ordered Ga0.75Al0.25P0.5Sb0.5 [Pmm2, #25]
functional: MACE-MPA-0 (machine-learned potential)
VRH shear modulus G: 32.80 GPa
VRH Young's modulus: 83.85 GPa
Poisson's ratio ν_H in the Hill approximation: 0.278
hardness (Vickers, empirical estimate): 4.953 GPa
polycrystalline longitudinal sound velocity: 4.861 km/s
shear sound speed (polycrystalline): 2.694 km/s

Lu4NbV3Si4 [I-42m, #121]
functional: SevenNet-l3i5 (machine-learned potential)
VRH shear modulus G: 27.87 GPa
VRH Young's modulus: 75.78 GPa
elastic stiffness constant C11: 162.1 GPa
elastic stiffness constant C12: 29.83 GPa
elastic stiffness constant C13: 66.37 GPa
elastic stiffness constant C33: 167.1 GPa

Ti4MoCu3 [P4/mmm, #123]
functional: MACE-MPA-0 (machine-learned potential)
VRH shear modulus G: 44.90 GPa
VRH Young's modulus: 120.5 GPa
elastic stiffness constant C11: 181.4 GPa
elastic stiffness constant C12: 119.3 GPa
elastic stiffness constant C13: 103.0 GPa
elastic stiffness constant C33: 145.9 GPa

Ba2SrZn3O6 [C2, #5]
functional: SevenNet-l3i5 (machine-learned potential)
VRH shear modulus G: 31.08 GPa
VRH Young's modulus: 83.02 GPa
maximum zone-centre vibrational frequency of the computational cell: 594.8 cm⁻¹
energy relative to the composition-weighted average of BaZnO2 and SrZnO2 in their P3121 forms: 2.222 meV per atom
Poisson's ratio ν_H in the Hill approximation: 0.335
polycrystalline longitudinal sound velocity: 4.847 km/s

CaBe2N2 [I4/mcm, #140]
functional: PBEsol
VRH shear modulus G: 66.75 GPa
VRH Young's modulus: 168.4 GPa
elastic stiffness constant C11: 289.2 GPa
elastic stiffness constant C12: 228.0 GPa
elastic stiffness constant C13: 25.89 GPa

CaMgTl2BrCl5 [P1, #1]
functional: r2SCAN
VRH shear modulus G: 13.26 GPa
VRH Young's modulus: 34.97 GPa
maximum zone-centre vibrational frequency of the computational cell: 280.9 cm⁻¹
energy relative to the composition-weighted average of CaMgTl2Cl6 and CaMgTl2Br6 in their R-3 forms: -3.122 meV per atom
Poisson's ratio ν_H in the Hill approximation: 0.319
polycrystalline longitudinal sound velocity: 3.365 km/s

Pb3Si5 [Cm, #8]
functional: MACE-MPA-0 (machine-learned potential)
VRH shear modulus G: 15.47 GPa
VRH Young's modulus: 41.70 GPa
maximum zone-centre vibrational frequency of the computational cell: 392.8 cm⁻¹
Poisson's ratio ν_H in the Hill approximation: 0.348
polycrystalline longitudinal sound velocity: 3.396 km/s
shear sound speed (polycrystalline): 1.640 km/s

MgCu2SiSe4 [I-42m, #121]
functional: MACE-MPA-0 (machine-learned potential)
VRH shear modulus G: 20.60 GPa
VRH Young's modulus: 55.44 GPa
elastic stiffness constant C11: 81.01 GPa
elastic stiffness constant C12: 54.38 GPa
elastic stiffness constant C13: 50.47 GPa
elastic stiffness constant C33: 69.48 GPa

YInSe2S [Cc]
functional: SevenNet-0 (machine-learned potential)
VRH shear modulus G: 11.54 GPa
VRH Young's modulus: 32.17 GPa
maximum zone-centre vibrational frequency of the computational cell: 275.9 cm⁻¹
energy relative to the composition-weighted average of YInSe3 and YInS3 in their R3c forms: 3.669 meV per atom
Poisson's ratio ν_H in the Hill approximation: 0.394
polycrystalline longitudinal sound velocity: 3.701 km/s

WRu5 [P-62m, #189]
functional: PET-OMAD-S (machine-learned potential)
VRH shear modulus G: 156.9 GPa
VRH Young's modulus: 404.6 GPa
elastic stiffness constant C11: 524.9 GPa
elastic stiffness constant C12: 215.8 GPa
elastic stiffness constant C13: 202.5 GPa
elastic stiffness constant C33: 592.0 GPa

CrCo2Ni2 [C2/m]
functional: PET-OMat-S (machine-learned potential)
VRH shear modulus G: 107.1 GPa
VRH Young's modulus: 266.1 GPa
maximum zone-centre vibrational frequency of the computational cell: 265.6 cm⁻¹
energy relative to the composition-weighted average of CrCo4 and CrNi4 in their I4/m forms: 15.77 meV per atom
Poisson's ratio ν_H in the Hill approximation: 0.242
polycrystalline longitudinal sound velocity: 5.971 km/s

Mg3Y2Sc [P4/mmm, #123]
functional: MACE-MPA-0 (machine-learned potential)
VRH shear modulus G: 26.83 GPa
VRH Young's modulus: 66.72 GPa
elastic stiffness constant C11: 60.37 GPa
elastic stiffness constant C12: 34.82 GPa
elastic stiffness constant C13: 34.78 GPa
elastic stiffness constant C33: 60.57 GPa

ordered Mg0.5Zn0.5Ga2O4 [F-43m, #216]
functional: GFN1-xTB (tight binding)
VRH shear modulus G: 37.76 GPa
VRH Young's modulus: 100.2 GPa
maximum zone-centre vibrational frequency of the computational cell: 522.5 cm⁻¹
Poisson's ratio ν_H in the Hill approximation: 0.327
polycrystalline longitudinal sound velocity: 5.312 km/s
shear sound speed (polycrystalline): 2.695 km/s

ordered InAs0.8Sb0.2 [R3m, #160]
functional: MACE-MPA-0 (machine-learned potential)
VRH shear modulus G: 18.72 GPa
VRH Young's modulus: 49.71 GPa
elastic stiffness constant C11: 79.04 GPa
elastic stiffness constant C12: 35.07 GPa
elastic stiffness constant C13: 30.09 GPa
elastic stiffness constant C33: 85.01 GPa

NaBiSeTe [R3m, #160]
functional: PBEsol
VRH shear modulus G: 18.88 GPa
VRH Young's modulus: 47.60 GPa
elastic stiffness constant C11: 68.14 GPa
elastic stiffness constant C12: 20.58 GPa
elastic stiffness constant C13: 20.98 GPa

rutile HfO2 [P42/mnm]
functional: PBEsol
VRH shear modulus G: 105.9 GPa
VRH Young's modulus: 275.2 GPa
elastic stiffness constant C11: 283.3 GPa
elastic stiffness constant C12: 202.3 GPa
elastic stiffness constant C13: 157.3 GPa
elastic stiffness constant C33: 491.3 GPa
experimental value: HfO2 (P21/c): shear modulus 109.2 GPa (powder, sonic resonance at room temperature); HfO2 (monoclinic, P21/c): Young's modulus 240 GPa (298 K)

W2RuIr [I4/mmm, #139]
functional: SevenNet-l3i5 (machine-learned potential)
VRH shear modulus G: 96.80 GPa
VRH Young's modulus: 263.8 GPa
elastic stiffness constant C11: 372.6 GPa
elastic stiffness constant C12: 298.6 GPa
elastic stiffness constant C13: 271.4 GPa
elastic stiffness constant C33: 458.1 GPa

BaAu2SiSe4 [I222, #23]
functional: PET-MAD-S 1.6 (machine-learned potential)
VRH shear modulus G: 11.14 GPa
VRH Young's modulus: 30.10 GPa
Poisson's ratio ν_H in the Hill approximation: 0.351
polycrystalline longitudinal sound velocity: 2.709 km/s
shear sound speed (polycrystalline): 1.296 km/s
Debye temperature from elastic wave velocities: 143.9 K

Be4CdTe5 [I-4m2, #119]
functional: PET-OMAD-S (machine-learned potential)
VRH shear modulus G: 30.52 GPa
VRH Young's modulus: 77.19 GPa
elastic stiffness constant C11: 99.32 GPa
elastic stiffness constant C12: 21.99 GPa
elastic stiffness constant C13: 40.23 GPa
elastic stiffness constant C33: 88.47 GPa

LiGeNO [Pmmn]
functional: MACE-MPA-0+D3(BJ) (machine-learned potential)
VRH shear modulus G: 115.2 GPa
VRH Young's modulus: 271.8 GPa
Poisson's ratio ν_H in the Hill approximation: 0.180
polycrystalline longitudinal sound velocity: 7.584 km/s
shear sound speed (polycrystalline): 4.736 km/s
Debye temperature from elastic wave velocities: 750.7 K

Sb2SSe2 [C2/m, #12]
functional: MACE-MPA-0+D3(BJ) (machine-learned potential)
remark: doubtful: it relaxed to a cell whose proportions differ from the given one's by over 8%
VRH shear modulus G: 11.20 GPa
VRH Young's modulus: 28.61 GPa
maximum zone-centre vibrational frequency of the computational cell: 257.3 cm⁻¹
Poisson's ratio ν_H in the Hill approximation: 0.277

Sc6B2InSn [Fm-3m]
functional: PET-OMAD-S (machine-learned potential)
VRH shear modulus G: 59.50 GPa
VRH Young's modulus: 142.5 GPa
maximum zone-centre vibrational frequency of the computational cell: 512.0 cm⁻¹
energy relative to the composition-weighted average of Sc3BSn and Sc3BIn in their Pm-3m forms: -5.983 meV per atom
Poisson's ratio ν_H in the Hill approximation: 0.198
polycrystalline longitudinal sound velocity: 5.968 km/s

Ti3Pd2Zn [P4mm, #99]
functional: MACE-MPA-0 (machine-learned potential)
remark: doubtful: it relaxed to a cell whose proportions differ from the given one's by over 8%
VRH shear modulus G: 45.46 GPa
VRH Young's modulus: 122.6 GPa
elastic stiffness constant C11: 180.0 GPa
elastic stiffness constant C12: 104.3 GPa
elastic stiffness constant C13: 123.7 GPa
elastic stiffness constant C33: 153.1 GPa

Pb3CdS4 [R-3m]
functional: PET-MAD-S 1.6 (machine-learned potential)
VRH shear modulus G: 22.81 GPa
VRH Young's modulus: 60.81 GPa
elastic stiffness constant C11: 84.21 GPa
elastic stiffness constant C12: 48.73 GPa
elastic stiffness constant C13: 47.87 GPa
elastic stiffness constant C33: 89.76 GPa